According to RPBE, Pb2RbBr5 (I4/mcm) has an average volume per atom of 40.3 Å3/atom. Experiment gives it a volume of 32.05 Å³/atom (diffraction).
At the r²SCAN+U, harmonic level, magnetite (iron(II,III) oxide) (remark: with Born charges and ε∞ in PBEsol+U) shows a highest zone-centre mode frequency (LO/TO splitting included) of 681 cm-1.
According to PBE+D3, spinel zinc gallate has an a of 8.395 Å. Experiment gives it a = 8.37 Å (spinel).
According to r²SCAN0, rutile zinc fluoride (remark: the highest of several in any direction) has a longitudinal-optical (LO) phonon frequency at the Brillouin zone center of 521 cm-1.
At the PBE+D3 level, cubic Laves phase Rh2Sm shows an average volume per atom of 17.8 Å3/atom. Experiment gives it a volume of 17.86 Å³/atom (diffraction).
According to HSEsol, ErFeO3 orthoferrite (remark: 4f levels left out) has a theoretical Eg^dir of 3.54 eV. Measurements on ErFeO3 (Pnma) find a band gap of 2.1 eV (nanostructure).
According to HSE06, corrected for spin-orbit coupling, NaIn(TeO3)2 (Pbca) has a theoretical Eg^dir of 4.35 eV.
According to revPBE+D3, ZnBa2Si2O7 (C2/c) has a ΔEf of -2.73 eV atom⁻¹.
According to HISS, beta-AgI (P63mc) (on the r2SCAN+rVV10 structure) has a theoretical energy gap of 2.96 eV. Experiment gives AgI (P63mc) a band gap of 2.8 eV (wurtzite, 300 K).
At the HSE06 level, C15 Laves phase Ir2Ce shows a spin magnetic moment μS on the cerium atom of 1.01 Bohr magnetons.
According to LC-ωPBE, AgAsSe2 (R-3m) (on the r2SCAN structure) has a theoretical energy gap of 4.02 eV. Experimentally, AgAsSe2 (rocksalt (B1), Fm-3m) has a band gap of 0.9 eV.
At the r2SCAN level, hexagonal perovskite Nb4Ba5O15 shows an optical dielectric constant of 4.64.
At the LAK level, akimotoite (magnesium metasilicate) (R-3) shows a ΔEf of -2.90 eV atom⁻¹. As measured, it has a formation enthalpy of -1486.6 kJ/mol (ilmenite, 298 K).
According to LDA, YFe3 (R-3m) has a total magnetic moment per atom of 1.07 μB per atom. As measured, it has a saturation moment per atom of 1.31 μB.
At the PBE0 level, V4Ba3O13 (C2/c) shows a theoretical Eg^dir of 5.52 eV.
According to HSE06, ScCl3 (R-3) has a theoretical energy gap of 5.51 eV.
At the optB86b-vdW level, calcium zinc oxysulfide (P6_3mc) shows a theoretical Eg^dir of 2.78 eV. Experimentally, it has a band gap of 3.7 eV (experimental value quoted from Sambrook et al. 2007).
At the MS2 level, PbSiO3 (P2/c) shows an average volume per atom of 14.8 Å3/atom. Measurements on it find a volume of 14.79 Å³/atom (diffraction).
At the PBE+D3 level, cadmium oxide (Fm-3m) shows a long-wavelength transverse optical (TO) phonon frequency of 249 cm-1. When it is measured, the zone-centre TO phonon is 270 cm⁻¹ (cubic).
According to vdW-DF-cx, KSi2P3 (C2/c) has an average volume per atom of 22.4 Å3/atom. Experimentally, it has a volume of 22.44 Å³/atom (296 K, diffraction).
At the SCAN level, sphalerite zinc selenide shows a ΔEf of -0.78 eV atom⁻¹. In the lab, it shows a formation enthalpy of -0.846 eV/atom.
At the PBEsol level, chromium monosilicide (P2_13) shows an a of 4.550 Å. As measured, it has a = 4.62 Å (B20 (FeSi type)).
According to r²SCAN+rVV10, Pb7O7BBr3 (C2/c) has a theoretical energy gap of 2.16 eV.
According to PBE, CuSiO3·H2O (R-3) has a ΔEf of -1.52 eV atom⁻¹. In the lab, CuSiO3·H2O (R-3) shows a formation enthalpy of -324.8 kcal/mol for CuSiO3(H2O) (dioptase).